DFT results

Crystal; Symmetry; System; Theory; Remark; Result; lab value
ZnSiSb2; No. 160; Sn_Si, 1 in every 13 substituted; r²SCAN; -; density of electronic states g(E) within roughly 0.4 eV on either side of the Fermi level 0.182 states/eV per atom; -
Ta3CN2; No. 40; -; GGA-PBEsol; -; density of electronic states g(E) within roughly 0.4 eV on either side of the Fermi level 0.224 states/eV per atom; -
InGa3Se2S2; No. 156; neutral v_Se (next to 3 In), 32-site supercell, all Δμ = 0 relative to the elemental phases; LDA; doubtful: it includes the strain energy of another functional's geometry; formation enthalpy 1.65 eV; -
calcite-type MnCO3; -; -; B3LYP; -; "calculated largest gap near EF 5.285 eV; calculated E_LUMO − E_HOMO 5.285 eV; maximum site-projected spin moment 4.279 Bohr magnetons"; ordered moment = 5 μB (calcite, for Mn)
TaSeTe; No. 160; Bi_Se, x_Bi = 14.3%; PBE+D3(BJ); -; density of electronic states g(E) within roughly 0.4 eV on either side of the Fermi level 0.555 states/eV per atom; -
GeSc2Se2Te2; Imm2; (010) surface, 8.6 Å film; optB88-vdW; -; IP 4.82 eV; -
Rb2Mg2SbBi; No. 99; -; HSE; -; "calculated largest gap near EF 1.360 eV; calculated E_LUMO − E_HOMO 1.360 eV"; -
MgZnO2; No. 160; (11-20) surface, 6.5 Å thick; r²SCAN; -; EA 3.37 eV; -
Li2PdH4; No. 139; (101) surface, 11.0 Å thick; GGA-PBEsol; doubtful: it includes the strain energy of another functional's geometry; E_surf 0.29 J/m²; -
HgZnTe2; P3m1; -; GGA-PBEsol; doubtful: the gap is so narrow that the bands may be crossed or inverted; calculated minimum direct energy gap 0.049 eV; -
TiSi; -; thin (010)-oriented layer, ~9 Å thick, outermost Si replaced by Cu; GGA-PBE; -; electron work function 4.05 eV; -
Li4NiHg2Sn; R3m; -; GGA-PBEsol; -; "lattice constant a 4.459 Å; cell parameter along the c axis 22.41 Å"; -
NbWSi4; No. 12; (100) surface, 4.0 Å thick; SevenNet-l3i5 (machine-learned potential); -; E_surf 1.25 J/m²; -
In5NP3As; No. 44; -; LDA; doubtful: it includes the strain energy of another functional's geometry; formation energy -0.12 eV/atom; -
WZ InP; -; -; HSE06@PBE; -; "calculated largest gap near EF 1.280 eV; calculated E_LUMO − E_HOMO 1.280 eV"; InP (P63mc): band gap = 1.42 eV (nanostructure, 300 K, photoluminescence)
Ga3SbS4; No. 139; -; GGA-PBE; -; lowest optical-branch frequency at the BZ center (negative for an imaginary mode) 59.25 1/cm; -
TiSnSe4; P2/m; sheet, 1 layer; LDA; -; electron work function 5.92 eV; -
Ce2RuFeSi2; No. 115; -; GGA-PBEsol; -; mean atomic volume 18.3 Å³ per atom; -
rutile-type IrO2; -; -; LDA; -; mean atomic volume 10.3 Å³ per atom; volume = 10.68 Å³/atom (diffraction)
zinc-blende CdTe; No. 216; (110) surface, 4.7 Å thick; GGA-PBE; -; E_surf 0.17 J/m²; -
K2PtS2; No. 71; (010) surface, 13.7 Å thick; LDA; -; E_surf 0.58 J/m²; -
Pb2Si2Ge3C; No. 42; -; PET-OMat-S (machine-learned potential); doubtful: the cell and its end members may not have kept one structure; energy of mixing ΔE_mix (reference states: PbSiGe2 and PbSiC2, both in space group P-4m2) 57.89 meV per atom; -
Ti2HfSnS8; No. 21; -; optB88-vdW; doubtful: the gap is so narrow that the bands may be inverted; electron effective mass m* 0.38 m_e; -
WMoC; No. 18; (010) surface, 7.8 Å thick; vdW-DF-cx; doubtful: it includes the strain energy of another functional's geometry; E_surf 3.91 J/m²; -